crystal & space group & system & functional & remark & result & lab value \\
\hline
Ir$_2$Ta$_5$Zr & P$\bar{4}$m2 & - & PET-OMat-S (machine-learned potential) & - & bulk modulus 214 GPa & - \\
V$_4$SrO$_{10}$ & P$\bar{1}$ & point defect Pt$_\text{V}$ (site 3 of 4), 1/8 substitution & r2SCANh & doubtful & calculated widest DOS gap near the Fermi level E$_F$ 1.349 eV & - \\
ZnBeSe$_2$ & - & film, in (010) orientation,, slab thickness ca. 8 Å, Miller indices {110} referred to the underlying cubic lattice & HSE06 & - & calculated band-gap energy 3.52 eV & - \\
Pb$_2$CaO$_2$Cl$_2$ & C2/m & freestanding sheet, 1 ML & HSE06 & - & electron affinity 2.62 eV & - \\
Bi4Te3S3 & Pmn21 & - & LDA & doubtful: it includes the strain energy of another functional's geometry & excess enthalpy over a mechanical mixture of Pnma Bi$_2$S$_3$ and Pnma Bi$_2$Te$_3$ 66.12 meV atom⁻¹ & - \\
Hf3ZrS7Se & Pm & V substituting for Hf (site 2 of 3), 1 in 6 & rVV10 & - & total magnetic moment per cell 1 Bohr magnetons; maximum spin magnetic moment on a single atom 1.089 Bohr magnetons & - \\
ZnHgBeTe$_3$ & Imm2 & - & HSE06 & - & E$_{form}$ -0.42 eV atom⁻¹ & - \\
Zr2B & C2/m & - & HISS & - & near-Fermi-level density of states (DOS, window half-width ≈ 0.4 eV) 0.452 states/eV per atom & - \\
YZr2N3 & P-3m1 & (11-20) surface, 9.8 Å film & PBEsol & - & work function 2.62 eV & - \\
In8P5As3 & P3m1 & Si substituting for P (site 5 of 5), 1 in 15 & HSE06 & - & calculated gap between the highest occupied and lowest unoccupied levels 0.000 eV & - \\
ZnPt$_2$SrGe & - & film, in (100) orientation,, slab thickness of about 9 Å, indexed in the ordered cell, Pt atoms nearest the surface replaced with Ni & PBEsol & - & work function 3.53 eV & - \\
PdNiCo$_6$ & Pmm2 & - & r²SCAN & - & magnetic moment per atom 1.49 μ_B/atom & - \\
AgCaF$_4$ & C2/c & neutral point defect F$_\text{i}$, 24-atom cell, μ$_i$ = μ$_i$(pure element) & PBEsol & - & energy of formation -1.19 eV & - \\
Nb4SnC2P & P-6m2 & (11-20) surface, 6.5 Å film & HSE06 & - & calculated band-gap energy 0.00 eV & - \\
ordered In$_{0.75}$Al$_{0.25}$As$_{0.5}$Sb$_{0.5}$ & Cm & point defect Te$_\text{Sb}$ (site 3 of 4), 1/8 substitution & PBEsol & doubtful: it includes the strain energy of another functional's geometry & substitution energy -0.08 eV & - \\
Sn$_5$Ge$_3$Si$_4$ & P3m1 & - & LDA & - & bulk modulus 63 GPa & - \\
BeLi$_2$GeSe$_4$ & I$\bar{4}$ & - & vdW-DF3-opt2 & - & cell volume per atom 21.3 Å³ per atom & - \\
SnAgScS$_3$(010) & Cmcm & film thickness 20.5 Å & HISS & - & calculated band-gap energy 1.63 eV & - \\
RhPdZnGa & - & (110) film, about 8 Å thick, with Sn for the outermost Ga & N12-SX & - & near-Fermi-level density of states (DOS, window half-width ≈ 0.2 eV) 0.177 states/eV per atom & - \\
BiZr$_2$Sc$_2$As & I4mm & neutral point defect Va$_\text{Sc}$ (9-fold site), 30-atom supercell & HSE06 & - & near-Fermi-level density of states (DOS, window half-width ≈ 0.4 eV) 0.673 states/eV per atom & - \\
CdInSbSe & R3m & (11-20) surface, 9.0 Å film & TASK & - & valence band maximum below the vacuum level 5.29 eV & - \\
Co$_4$B$_6$O$_{13}$ & I$\bar{4}$3m & point defect Bi$_\text{Co}$, 1/8 substitution & r²SCAN & not the ground state; doubtful: the run may have ended in a false, metastable or unconverged electronic or spin state & substitution energy 2.04 eV & - \\
W3ReS7Se & P3m1 & F substituting for S (site 7 of 7), 1 in 21 & rVV10 & - & substitution energy -0.16 eV & - \\
cubic GaV$_4$S$_8$ & - & - & PET-OMat-S (machine-learned potential) & - & cell volume per atom 17.7 Å³ per atom & volume = 17.34 Å³/atom (diffraction) \\